Computed values

compound  symmetry  case  method  remark  result  experiment
tetragonal Ag2GaAlTe4  I-4  gallium on the silver site, site at 0 0 0, multiplicity 2, Wyckoff letter a  HSE06  further charges may be stable  transition level above valence band (+2/0) 0.72 eV; transition level below conduction band (+2/0) 0.92 eV  -
tetragonal Sr4As2O  I4/mmm  arsenic vacancy  HSE06  further charges may be stable  transition level above valence band (+3/+2) 0.09 eV; transition level below conduction band (+3/+2) 1.74 eV; transition level above valence band (+2/+1) 0.91 eV; transition level below conduction band (+2/+1) 0.92 eV; transition level above valence band (+1/0) 1.83 eV; transition level below conduction band (+1/0) 0.00 eV  -
hexagonal ZrAuGa(0001) slab  P-6m2  terminated by half a layer of Zr, with Au beneath  r²SCAN  -  work function 2.90 eV  -
orthorhombic Al2GeO5(101) slab  Pnnm  O-terminated, with O and AlGe beneath  r²SCAN  -  outer atoms move out from slab middle (O) 0.06 Å  -
orthorhombic CaPdSn(101) slab  Pnma  Ca-terminated, with Pd, Ca and Sn beneath  r²SCAN  -  surface energy 0.76 J/m2  -
monoclinic CaTiSiO5 (calcium titanium silicate)  C2/c  substitutional phosphorus impurity at the silicon site  r²SCAN with HSE06 band edges  further charges may be stable  zero phonon line (hole capture at charge 0) 3.90 eV; relaxation energy (hole capture at charge 0) 0.91 eV; mean phonon energy (hole capture at charge 0) 97 meV; lower bound on the Huang Rhys factor (hole capture at charge 0) 9.4; classical barrier to nonradiative capture (hole capture at charge 0) 2.43 eV; emission peak if radiative (hole capture at charge 0) 2.98 eV  -
tetragonal ScMg2Rh(103) slab  I4/mmm  Rh-terminated, with Sc beneath  r²SCAN  -  work function 3.65 eV  -
orthorhombic ZrO2 (zirconia)  Pca2_1  substitutional chromium impurity at the zirconium site  r²SCAN with HSE06 band edges  -  transition level above valence band (-1/-2) 4.44 eV; transition level below conduction band (-1/-2) 1.06 eV  -
monoclinic Li6Ho(BO3)3  P2_1/c  lithium vacancy, crystallographic site 4e, x/a = 0.43, y/b = 0.0, z/c = 0.32  HSE06  further charges may be stable; 4f levels left out  transition level above valence band (0/-1) 0.67 eV; transition level below conduction band (0/-1) 5.92 eV  -
A15 niobium-germanium(100) slab  -  terminated by half a layer of Nb, with Nb2Ge beneath  r²SCAN  -  outer atoms move out from slab middle (Nb) -0.10 Å  -
trigonal CaAs2O6  P-31m  substitutional silicon impurity at the arsenic site  HSE06  further charges may be stable  transition level above valence band (0/-1) 1.28 eV; transition level below conduction band (0/-1) 4.43 eV  -
hexagonal Y3Mg7Ru  P6_3/mmc  pair of Mg_Y and Y_Mg antisite defects, charge: 0  r²SCAN  -  energy to exchange two nearby atoms 0.78 eV  -
Cd3Te2Se  Cc  (101) surface, ending in Cd over CdTe2Se, from the bulk band edges  HSE06  -  ionization energy 5.86 eV  -
α-quartz silica  P3_221  substitutional antimony impurity at the silicon site  r²SCAN with HSE06 band edges  -  transition level above valence band (+1/0) 3.46 eV; transition level below conduction band (+1/0) 4.32 eV; transition level above valence band (0/-1) 4.24 eV; transition level below conduction band (0/-1) 3.54 eV  -
hexagonal Ti (titanium)  P6/mmm  (10-10) surface plane, Ti-terminated, with Ti beneath  r²SCAN  -  work function 3.57 eV  Ti (P63/mmc): work function = 4.45 eV (photoelectric)
monoclinic SrAlNbO5(001) slab  C2/c  terminated by half a layer of SrAlO, with O beneath  r²SCAN  -  outer atoms move out from slab middle (Sr) -0.50 Å; outer atoms move out from slab middle (O) -0.23 Å; outer atoms move out from slab middle (Al) -0.97 Å  -
diamond cubic silicon  -  substitutional germanium atom next to a sodium interstitial  HSE06  shallow levels aren't counted  only stable charge 1 e  -
MgZnTe2  I-42d  Te vacancy  r²SCAN+rVV10 with HSE06 band edges  further charges may be stable  zero phonon line (electron capture at charge +2) 1.42 eV; relaxation energy (electron capture at charge +2) 0.87 eV; mean phonon energy (electron capture at charge +2) 9 meV; lower bound on the Huang Rhys factor (electron capture at charge +2) 94.9; classical barrier to nonradiative capture (electron capture at charge +2) 0.08 eV; emission peak if radiative (electron capture at charge +2) 0.54 eV  -
bixbyite In2O3  Ia-3  Zr on In's site next to a vacancy of O  PBE0  -  binding energy (positive if they attract) (Zr_In(+1) + v_O(+2) → Zr_In–v_O(+3)) -1.00 eV; binding energy (positive if they attract) (Zr_In(+1) + v_O(+1) → Zr_In–v_O(+2)) -0.80 eV  -
huntite-type cerium scandium borate(01-12) slab  -  terminated by half a layer of O, with ScB, half a layer of O and O beneath  r²SCAN+U  -  moment within spheres of topmost atoms (Ce) 0.93 μB  -
cubic BaSrMnWO6(100) slab  F-43m  O-terminated, with BaSr beneath, from the bulk band edges  r²SCAN+U  -  electron affinity 1.06 eV  -
rhombohedral Y2Co7  R-3m  neutral yttrium vacancy, 6c site (0, 0, 0.35), under Y-rich conditions  r²SCAN  Another defect let the crystal relax to a form that is 4 meV per atom lower, so the crystal may be unstable, though in a metal so small a gain may come from the sampling of k-points  unrelaxed formation energy 2.74 eV; change of net moment 1.9 μB  -
hexagonal BaTiO3  P63/mmc  (10-12) surface, ending in 2 O over BaO (out of Ba4O4), Ti and O, from the bulk band edges  r²SCAN  -  ionization energy 5.91 eV  -
orthorhombic BaSr2FeO5  Immm  -  r²SCAN  -  nearest neighbours (Fe–O) 1.91 Å; nearest neighbours (Sr–O) 2.47 Å; nearest neighbours (Ba–O) 2.88 Å  -
polar orthorhombic hafnium oxide  Pca2_1  substitutional rhodium impurity at the hafnium site  r²SCAN with HSE06 band edges  further charges may be stable  emission width at 300 K (hole capture at charge -2) 0.69 eV  -
orthorhombic LaCoO3 (lanthanum cobaltite)  Pnma  -  r²SCAN  -  energy of formation -2.54 eV/atom  LaCoO3 (R-3c): formation enthalpy = -1232 kJ/mol (powder, 298.15 K, acid solution calorimetry)
tetragonal La2Pd2In(201) slab  P4/mbm  Pd-terminated, with La beneath  r²SCAN  -  surface energy 0.90 J/m2  -
orthorhombic Li2GeO3 (lithium metagermanate)  Cmc2_1  (100) surface plane, Li-terminated, with O beneath, from the bulk band edges  HSE06  -  electron affinity 1.72 eV  -
half-Heusler ScNiBi  F-43m  Sb on Bi's site, in the growth that favours it most  r²SCAN with HSE06 band edges  -  formation energy with Fermi level at valence band top (charge 0) -0.03 eV  -
trigonal SrAg2S2(10-12) slab  P-3m1  S-terminated, with Ag beneath  r²SCAN  -  outer atoms move out from slab middle (S) 0.02 Å  -
BxIn1−xP (x = 0.933)  P6_3mc  random substitutional alloy  r²SCAN  -  mean nearest neighbour distances (B–P) 1.99 Å; mean nearest neighbour distances (In–P) 2.36 Å  -
VPS4  P-1  -  r²SCAN+rVV10  -  volume 20.2 Å³/atom  -